{"compound": "monoclinic titanium nickel phosphide Ti2NiP", "space_group": "P2_1/m", "method": "DFT (PBEsol)", "V/N [Å3/atom]": 13.6}
{"compound": "triclinic Ir-Rh-Ni compound Ir2Rh3Ni2", "space_group": "P-1", "method": "PET-OMat-S (machine-learned potential)", "V/N [Å3/atom]": 13.3}
{"compound": "monoclinic Hf-Ta-Sn compound HfTa2Sn", "space_group": "P2_1/m", "method": "PET-OMat-S (machine-learned potential)", "V/N [Å3/atom]": 20.4}
{"compound": "Cs2Mg2Zn6As3P3", "space_group": "C2", "method": "r2SCAN meta-GGA", "V/N [Å3/atom]": 23.2}
{"compound": "orthorhombic tantalum niobium phosphide Ta2NbP", "space_group": "Cmcm", "method": "r2SCAN meta-GGA", "V/N [Å3/atom]": 16.4}
{"compound": "tetragonal zirconium nickel silicide ZrNi2Si2", "space_group": "I4/mmm", "method": "DFT (PBEsol)", "V/N [Å3/atom]": 13.4, "experiment": "volume 13.61 Å³/atom (diffraction)"}
{"compound": "tetragonal Mn-Fe-Al compound MnFeAl", "space_group": "P4/nmm", "method": "DFT (PBEsol)", "V/N [Å3/atom]": 11.4}
{"compound": "Ag2GeSbS4", "space_group": "Pmn21", "method": "PET-OMAD-S (machine-learned potential)", "V/N [Å3/atom]": 22.1}
{"compound": "monoclinic barium calcium gold antimonide BaCaAu2Sb2", "space_group": "C2/m", "method": "DFT (PBEsol)", "V/N [Å3/atom]": 27.0}
{"compound": "tetragonal lanthanum indium oxide La4In2O", "space_group": "I4/mmm", "method": "SevenNet-0 (machine-learned potential)", "V/N [Å3/atom]": 30.3}
{"compound": "tetragonal Nb-Sn compound NbSn2", "space_group": "I4/mmm", "method": "r2SCAN meta-GGA", "V/N [Å3/atom]": 20.7, "experiment": "NbSn2 (Fddd): volume 22.19 Å³/atom (diffraction)"}
{"compound": "Ga4AlIn3As4Sb4", "space_group": "Cm", "method": "PET-OMAD-S (machine-learned potential)", "V/N [Å3/atom]": 28.2}
{"compound": "trigonal indium gallium arsenide In3GaAs4", "space_group": "P3m1", "method": "r2SCAN meta-GGA", "V/N [Å3/atom]": 27.1}
{"compound": "Pd3Tl2SeS", "space_group": "R3m", "method": "r2SCAN meta-GGA", "V/N [Å3/atom]": 20.7}
{"compound": "orthorhombic KRbCdCl2Br2", "space_group": "Cmcm", "method": "DFT (PBEsol)", "V/N [Å3/atom]": 31.7}
{"compound": "tetragonal Cr-Pt compound CrPt5", "space_group": "P4/mmm", "method": "PET-OMat-S (machine-learned potential)", "V/N [Å3/atom]": 14.9}
{"compound": "tetragonal Ru-Pt compound RuPt3", "space_group": "P4/mmm", "method": "PET-MAD-S 1.6 (machine-learned potential)", "V/N [Å3/atom]": 14.8}
{"compound": "L10 VPt", "method": "r2SCAN+D3(BJ)-ATM", "V/N [Å3/atom]": 13.9, "experiment": "volume 14.08 Å³/atom (diffraction)"}
{"compound": "monoclinic NbSn2Se5S", "space_group": "Cm", "method": "HSE06+D3(BJ)", "V/N [Å3/atom]": 23.5}
{"compound": "monoclinic hafnium molybdenum zirconium nitride HfMoZr4N6", "space_group": "Pm", "method": "r2SCAN meta-GGA", "V/N [Å3/atom]": 11.7}
{"compound": "monoclinic Al4Se3S3", "space_group": "Cm", "method": "r2SCAN+D3(BJ)", "V/N [Å3/atom]": 21.2}
{"compound": "monoclinic Fe-Pt-Ni compound Fe2Pt3Ni4", "space_group": "C2/m", "method": "HSE12", "remark": "doubtful: the cell isn't fully relaxed", "V/N [Å3/atom]": 13.5}
{"compound": "trigonal Co-Ni-Cu compound Co2Ni2Cu", "space_group": "P-3m1", "method": "HSE06 hybrid DFT", "remark": "doubtful", "V/N [Å3/atom]": 12.0}
{"compound": "cubic vanadium chromium iridium silicide VCrIrSi", "space_group": "F-43m", "method": "PET-OMat-S (machine-learned potential)", "V/N [Å3/atom]": 12.7}
{"compound": "cubic strontium calcium ruthenium hydride SrCaRuH6", "space_group": "F-43m", "method": "WC", "V/N [Å3/atom]": 11.0}
{"compound": "γ′-TiNi3", "method": "EAM (force field)", "V/N [Å3/atom]": 12.2, "experiment": "TiNi3 (P63/mmc): volume 11.67 Å³/atom (diffraction)"}
{"compound": "monoclinic Sb2STe2", "space_group": "P2/m", "method": "rev-vdW-DF2", "V/N [Å3/atom]": 30.0}
{"compound": "orthorhombic Ca-Ag-Bi compound CaAgBi", "space_group": "Pnma", "method": "DFT (PBEsol)", "V/N [Å3/atom]": 25.6}
{"compound": "orthorhombic ruthenium chromium oxide RuCrO4", "space_group": "Cmmm", "method": "r2SCAN+rVV10", "remark": "doubtful", "V/N [Å3/atom]": 10.0}
{"compound": "trigonal Mn3FeSe4F4", "space_group": "P3m1", "method": "rev-vdW-DF2", "V/N [Å3/atom]": 17.1}
{"compound": "monoclinic manganese zinc fluoride MnZnF4", "space_group": "P2_1/c", "method": "HSE06 hybrid DFT", "remark": "not the ground state", "V/N [Å3/atom]": 12.6}
{"compound": "trigonal Cd3ZnS3Te", "space_group": "P3m1", "method": "r2SCAN meta-GGA", "V/N [Å3/atom]": 26.1}